Simulation summary

Within r2SCAN meta-GGA, Ge₃PbS₄ (Pmmm) is found to have an electronic density of states near the Fermi level (within about 0.2 eV) of 0.011 states/eV per atom.
Within SOGGA, Ag₃Pt (I4/mmm) is found to have an electronic density of states near the Fermi level (within about 0.2 eV) of 0.285 states/eV per atom and a ⟨vF⟩ of 9.418 10⁵ m/s.
Within DFT (PBEsol), Al₂Zr (P6₂22) is found to have an electronic density of states near the Fermi level (within about 0.2 eV) of 1.214 states/eV per atom.
BCCo₂Rh₂Y₄ (I4/mmm) (-1% uniaxial deformation along [001]) was studied in HSE06 hybrid DFT, where its electronic density of states near the Fermi level (within about 0.2 eV) equals 0.311 states/eV per atom, its spin polarization P close to the Fermi level equals 1.22 % and its largest local spin magnetic moment μ_spin equals 1.471 μ_B.
AgSb₂Se₄ (R3̄m) was studied in rev-vdW-DF2 (remark: doubtful), where its electronic density of states near the Fermi level (within about 0.2 eV) equals 0.465 states/eV per atom.
Within r2SCAN meta-GGA, Sn2SeTe (P4/mmm) (on the lattice of Ge2SeTe) is found to have an electronic density of states near the Fermi level (within about 0.2 eV) of 0.118 states/eV per atom.
Within rev-vdW-DF2, HfSi₄TiZr₄ (P4/m) ((001)-plane biaxial strain: +2%) is found to have an electronic density of states near the Fermi level (within about 0.2 eV) of 0.894 states/eV per atom.
Within DFT (PBEsol), FeSi₂Ti₂ (P4/mbm) (+1.5% (100) biaxial strain, out-of-plane dimension fixed) is found to have an electronic density of states near the Fermi level (within about 0.2 eV) of 0.623 states/eV per atom, a spin polarization P close to the Fermi level of -11.78 %, a largest local spin magnetic moment μ_spin of 0.948 μ_B and a mean in-plane normal stress in the tension-positive convention of 5.651 GPa.
ZrTa3Pt2Ge4 (Cm) (-0.5% uniaxial strain along [001]) was studied in HSE12+SOC, where its electronic density of states near the Fermi level (within about 0.2 eV) equals 0.269 states/eV per atom.
Hf₂NbSe₃Te₃ (P3m1) ((0001)-plane biaxial strain: +1%) was studied in MS-PBEl, where its electronic density of states near the Fermi level (within about 0.2 eV) equals 0.431 states/eV per atom.
Within DFT (PBEsol), Al₄LuNb₂ (I4/mmm) is found to have an electronic density of states near the Fermi level (within about 0.2 eV) of 0.491 states/eV per atom.
Measurements on CoPd3 (alloy, Fm-3m) find an ordered moment of 2 μB (for Co, neutron diffuse scattering). Within DFT (PBEsol), CoPd₃ (P6₃/mmc) is found to have an electronic density of states near the Fermi level (within about 0.2 eV) of 1.391 states/eV per atom, a spin polarization P close to the Fermi level of -73.90 % and a largest local spin magnetic moment μ_spin of 2.083 μ_B.
Ir₄MgSc (F4̄3m) (+0.5% uniaxial deformation along [111]) was studied in OFR2, where its electronic density of states near the Fermi level (within about 0.2 eV) equals 0.874 states/eV per atom.
CGaW₂ (R3̄m) (using the Nb₂GaC cell parameters) was studied in r2SCAN meta-GGA, where its electronic density of states near the Fermi level (within about 0.2 eV) equals 0.894 states/eV per atom, its ⟨vF⟩ equals 4.013 10⁵ m/s, its elastic stiffness coefficient c11 equals 184.4 GPa, its elastic stiffness coefficient c12 equals 103.4 GPa, its elastic stiffness coefficient c13 equals 107.5 GPa and its elastic stiffness coefficient c33 equals 216.5 GPa.
Within PBEsol+D3(BJ), HgPbTe₃Zn (I4mm) (at p = 4 GPa) is found to have an electronic density of states near the Fermi level (within about 0.2 eV) of 0.452 states/eV per atom.
Within WC, Co₂Ta (Cmmm) is found to have an electronic density of states near the Fermi level (within about 0.2 eV) of 0.551 states/eV per atom.